Simulation summary

formula; space group; system; theory; remark; IP [eV]; experiment
Ga2NP; P3m1; (11-20) surface, 5.3 Å film; DFT-PBEsol; -; 5.38; -
baddeleyite TiO2; -; (001) face, 5.0-Å-thick slab; DFT-PBE; -; 7.43; TiO2 (P42/mnm): ionisation energy 7.36 eV (single crystal, (001) face, photoelectron spectroscopy)
Si2CGe; Cm; (010) surface, 8.6 Å film; DFT (LDA); -; 4.98; -
ordered In0.5Al0.5P; -; film with its surfaces parallel to the (11-20) planes, approx. thickness: 8 Å, orientation: {110} (parent cubic basis), substitution: Sb for outermost P; DFT-r2SCAN; -; 5.39; -
K2ClBr; R-3m; (11-20) surface, 6.8 Å film; DFT-PBEsol; -; 5.52; -
Ba3In2O6; I4/mmm, tetragonal; (101) face, 4.1-Å-thick slab; DFT-PBEsol; -; 4.52; -
PbSn4Se5; I4/mmm, tetragonal; (110) face, 6.0-Å-thick slab; DFT-PBEsol; -; 3.99; -
ordered Zr0.5Ti0.5O2; I-4m2, tetragonal; (100) face, 3.9-Å-thick slab; DFT-HSE06; -; 8.24; -
GaAlAs2; Pmn21; (110) surface, 3.6 Å film; DFT (LDA); -; 5.03; -
BiSbSTe2; R3m; sheet, 1 layer; PBE+D3(BJ); doubtful; 5.10; -
BeGeAs2; R3m, rhombohedral; (11-20) face, 7.6-Å-thick slab; rev-vdW-DF2; -; 5.11; -
SnBiSbTe4; R3m, rhombohedral; two-dimensional crystal, 1 monolayer; DFT-PBE; doubtful; 4.95; -
BiSbTe3; -; sheet; HSE06@PBE; -; 5.28; -
Ga3PAs2; Imm2, orthorhombic; (010) face, 12.0-Å-thick slab; DFT-PBE; -; 4.99; -
SnGe4STe4; Cm, monoclinic; (010) face, 6.3-Å-thick slab; HSE06@PBE; -; 5.13; -
alpha-GeTe; R3m; (11-20) surface, 10.4 Å film; DFT-r2SCAN; -; 4.80; -
In3PSb2; P3m1, trigonal; (11-20) face, 6.8-Å-thick slab; DFT-PBE; -; 4.82; -
V3ReS8; -; two-dimensional crystal; DFT-r2SCAN; -; 6.20; -
Pb2O3; P21/c; (010) surface, 5.8 Å film; DFT-r2SCAN; -; 5.92; -
NaCl-type CaTe; -; (001) face, 15.7-Å-thick slab; DFT-r2SCAN; -; 4.82; -
R-MnO2; -; (001) face, 9.2-Å-thick slab; DFT-PBE; not the ground state; 6.52; -
ZrO2; Pnma, orthorhombic; (010) face, 6.0-Å-thick slab; DFT-HSE06; -; 8.49; -
Rb2PtI6; Fm-3m, cubic; (111) face, 6.4-Å-thick slab; HSE06@PBE; -; 6.12; -
SnO; Pmn2_1, orthorhombic; two-dimensional crystal, 1 monolayer; PBE+D3(BJ); -; 5.39; SnO (P4/nmm): ionisation energy 4.65 eV (film, p-type, measured in air, photoelectron spectroscopy in air)